Simulation summary

## Ge2SiN4 in P21/m, (010) surface, 4.6 Å film
DFT-PBEsol results
surface energy σ: 2.46 J/m^2

## shcherbinaite (V2O5), (010)-oriented surface, 17.5 Å slab
DFT-PBEsol results
remark: doubtful
calculated smallest valence-to-conduction band gap at the same k-point: 1.533 eV
observed: bulk V2O5 (Pmmn): smallest direct gap = 2.3 eV (powder, diffuse reflectance)

## ordered Cd0.5Zn0.5Te in R3m, No. 160
DFT-PBE results
remark: doubtful: it includes the strain energy of another functional's geometry
heat of formation: -0.34 eV per atom

## SnO2, P_O defect in a sheet, 12.5% P doping
LAK results
remark: doubtful: the cells may be in different spin or electronic states, so their differences needn't come from the stated change
work function: 6.87 eV

## ordered Sn0.2Si0.8C in I-4, No. 82
DFT-PBEsol results
calculated largest spacing between adjacent energy levels near the Fermi level: 1.535 eV
calculated E_gap (HOMO-LUMO): 1.535 eV

## coccinite (HgI2), isolated sheet, 1L
DFT (LDA) results
electron effective mass m*: 0.55 m₀

## MoTiC in P3m1, No. 156, (11-20)-oriented surface, 7.5 Å slab
RPBE results
remark: doubtful: it includes the strain energy of another functional's geometry
surface energy σ: 2.75 J/m^2

## BiTaO4 in I41/amd, (110) surface, 7.9 Å film
DFT-PBE results
remark: doubtful: it includes the strain energy of another functional's geometry
surface energy σ: 0.53 J/m^2

## ordered Hg0.5Zn0.5Te in R3m, No. 160
HSEsol results
calculated electronic band gap: 0.70 eV

## ordered Sn0.125Ge0.75Si0.125 in P3m1, No. 156, Al_Si defect, 1/4 substitution
DFT-PBEsol results
remark: doubtful
electronic DOS in a window of about ±0.4 eV centered on the Fermi energy: 0.106 states/eV per atom

## Heusler Rh2MnGe in Fm-3m, No. 225, (110)-oriented surface, 6.4 Å slab
DFT-r2SCAN results
remark: doubtful: it includes the strain energy of another functional's geometry
surface energy σ: 1.56 J/m^2

## BiLiCl4 in C2/m, No. 12, isolated sheet, thickness of 2 layers
PBE+D3(BJ) results
E_vac − E_CBM: 4.57 eV

## Al2Ga3InN6 in P3m1, No. 156, Mn_Al defect (site 2 of 2), 1/6 substitution
DFT-PBE results
calculated largest spacing between adjacent energy levels near the Fermi level: 0.325 eV
calculated E_gap (HOMO-LUMO): 0.273 eV

## CuO in P63mc, No. 186, Ga_Cu defect, 12.5% Ga doping
DFT (LDA) results
electronic DOS in a window of about ±0.4 eV centered on the Fermi energy: 0.884 states/eV per atom

## ordered Ge1.5Si1.5N4 in R3, No. 146, V_N[0] defect (next to 3 Ge), supercell of 28 atoms
DFT-PBEsol results
calculated largest spacing between adjacent energy levels near the Fermi level: 1.556 eV
calculated E_gap (HOMO-LUMO): 0.000 eV

## BaClBr in P4/nmm, No. 129, (100)-oriented surface, 12.3 Å slab
SCAN results
E_vac − E_CBM: 2.37 eV

## NiPdSi2 in Pmn21, No. 31, N_i[0] defect, supercell of 32 atoms
DFT-PBEsol results
max. displacement of host atoms: 0.762 angstrom

## AlSc3Ga2B2N8 in C2, No. 5
rev-vdW-DF2 results
electron effective mass m*: 2.87 m₀

## alpha-quartz GeO2 in P3221, No. 154
TPSS results
remark: doubtful: it includes the strain energy of another functional's geometry
heat of formation: -1.54 eV per atom
observed: formation enthalpy = -537.6 kJ/mol (hexagonal)

## β-Nb3Br8, isolated sheet, thickness of 2 layers
HSE06@PBE results
E_vac − E_CBM: 4.01 eV

## Ni2Co in P-3m1, No. 164, (0001)-oriented surface, 12.0 Å slab
DFT-r2SCAN results
total magnetic moment per atom: 1.11 Bohr magnetons per atom

## ZrC, (001)-oriented film, ≈12 Å thick, Zr → Ti substitution at the outermost Zr sites
DFT-PBE results
work function: 4.85 eV

## Pb3SnCs4F12 in Im-3m, No. 229
SevenNet-0 (machine-learned potential) results
incompressibility: 40 GPa

## PbInTe2, (110)-oriented film, slab thickness ca. 13 Å, Miller indices {100} in the underlying cubic lattice, Sn substitution at the outermost Pb positions
DFT-PBE results
remark: doubtful
electronic DOS in a window of about ±0.2 eV centered on the Fermi energy: 0.364 states/eV per atom